Computed values

Task: estimate the r2SCAN+D4 result for the (120) surface plane of P4O3S6 [P21/m].
Answer: surface formation energy 0.1 J m⁻²

Task: estimate the r²SCAN result for the (11-20) surface plane of Ga3OsY2 [P63/mmc].
Answer: electron work function 3.7 eV

Task: estimate the HSE result for MnZn4S5 [P3m1].
Answer: calculated band-gap energy 3.1 eV

Q: What does r2SCAN+DMFT at 600 K, paramagnetic give for Ta3HfN6 [P21/m] (double counting: following, bands: r2scan, kelvin: 600)?
A: The PM-state E_gap (DMFT) is 0.0 eV, the mass renormalisation factor within DMFT is 1.03, the γ_DMFT per f.u. is 2.9 mJ/(mol K²), the DMFT local moment m_loc on long timescales is 0.08 Bohr magnetons and the DMFT local moment μ_loc (instantaneous) is 1.455 Bohr magnetons.

Q: What does r2SCAN+DMFT at 600 K with a fixed double counting, paramagnetic give for Ni2TlS2 [I4/mmm]?
A: The PM-state E_gap (DMFT) is 0.0 eV, the largest single-axis instantaneous local moment from dynamical mean-field theory is 1.06 Bohr magnetons and the largest long-lived local moment along one axis in paramagnetic DMFT is 0.22 Bohr magnetons.
Experiment gives it a band gap of 0 eV (ThCr2Si2-type tetragonal, metallic, no gap).

Task: estimate the r²SCAN result for LaPS [Pnma].
Answer: mass per unit volume 4.78 g/cm^3, energy relative to the most stable decomposition products -66 meV per atom and cohesive energy 5.33 eV per atom

Task: estimate the r2SCAN+rVV10 result for Sc3SiTe2 [C2/m].
Answer: shear modulus 46 GPa and Young's modulus E 114 GPa

Q: What does r²SCAN give for Ni5Si2 [Cccm]?
A: The average volume per atom is 11 Å3/atom.

Task: estimate the r²SCAN result for the (123) surface plane of Au5Pd6Ge [Immm].
Answer: surface formation energy 1.2 J m⁻²

Q: What does r²SCAN give for Cs3AuSn4 [Pmmn]?
A: The shear modulus is 8 GPa and the Young's modulus E is 19 GPa.

Q: What does r2SCAN+rVV10 give for double perovskite calcium orthotellurate?
A: The shear modulus is 70 GPa and the Young's modulus E is 179 GPa.

Task: estimate the r2SCAN+rVV10 result for the (110) surface plane of chalcopyrite magnesium germanium arsenide.
Answer: surface formation energy 0.8 J m⁻²

Q: What does r2SCAN+rVV10 give for Ga8BiSb7 [F-43m]?
A: The mass per unit volume is 5.84 g/cm^3, the energy relative to the most stable decomposition products is 4 meV per atom and the cohesive energy is 3.08 eV per atom.

Q: What does r²SCAN give for W2HoLiO8 [P2/c]?
A: The formation energy per atom is -2.8 eV per atom.

Task: estimate the r²SCAN result for Nb2TaB6 [P6/mmm].
Answer: net magnetic moment μ 0.0 μB/atom

Task: estimate the r²SCAN result for the (01-15) surface plane of Ru4V3Si [R-3m].
Answer: electron work function 4.1 eV